Al4PAs2Sb in Pm, monoclinic, -1.5% biaxial strain in the (010) plane / PET-OMAD-S (machine-learned potential) (remark: without LO-TO splitting) / highest-frequency Γ mode without LO–TO splitting: 424 1/cm
VTiSi4 in Amm2, orthorhombic / PET-OMat-S (machine-learned potential) (remark: without LO-TO splitting) / highest-frequency Γ mode without LO–TO splitting: 455 1/cm
Au2Li in P-3m1, trigonal, +3.6% biaxial strain in the (0001) plane, other dimensions held / SevenNet-l3i5 (machine-learned potential) (remark: without LO-TO splitting) / highest-frequency Γ mode without LO–TO splitting: 371 1/cm
In8P3As5 in R3m / PET-MAD-S 1.6+D3(BJ) (machine-learned potential) (remark: without LO-TO splitting) / highest-frequency Γ mode without LO–TO splitting: 327 1/cm
PbSi3C3Sn in P3m1, trigonal / SevenNet-l3i5 (machine-learned potential) (remark: doubtful: it relaxed to a cell whose proportions differ from the given one's by over 8%; without LO-TO splitting) / highest-frequency Γ mode without LO–TO splitting: 727 1/cm
fergusonite YNbO4 in C2/c, +2.25% uniaxial strain along [001], other dimensions held / PBEsol (remark: without LO-TO splitting) / highest-frequency Γ mode without LO–TO splitting: 786 1/cm; vs experiment: unstrained YNbO4 (M fergusonite (monoclinic), C2/c): highest zone-centre phonon = 832 cm⁻¹ (Raman-active modes only, Raman spectroscopy)
VCaPbO4 in I4mm, tetragonal / PET-OMat-S (machine-learned potential) (remark: without LO-TO splitting) / highest-frequency Γ mode without LO–TO splitting: 563 1/cm
Al2Ru in I4/mmm, tetragonal, at 8 GPa / PBE (remark: without LO-TO splitting) / highest-frequency Γ mode without LO–TO splitting: 460 1/cm
diamond (C), -1% uniaxial strain along [001] / MACE-MPA-0 (machine-learned potential) (remark: without LO-TO splitting) / highest-frequency Γ mode without LO–TO splitting: 1178 1/cm; vs experiment: unstrained C (diamond, Fd-3m): highest zone-centre phonon = 1332 cm⁻¹ (single crystal, T2g, Raman)
L12 NbRu3 in Pm-3m, -2.4% biaxial strain in the (001) plane / PBE+D3(BJ) (remark: without LO-TO splitting) / highest-frequency Γ mode without LO–TO splitting: 229 1/cm
GaTe in P6_3/mmc, hexagonal, on the lattice of GaSe / PBE+D3(BJ) (remark: without LO-TO splitting) / highest-frequency Γ mode without LO–TO splitting: 328 1/cm; vs experiment: unstrained GaTe (monoclinic layered, C2/m): highest zone-centre phonon = 280 cm⁻¹ (300 K, Raman spectroscopy)
Ni2Rh in P-3m1, trigonal / PBE (remark: without LO-TO splitting) / highest-frequency Γ mode without LO–TO splitting: 265 1/cm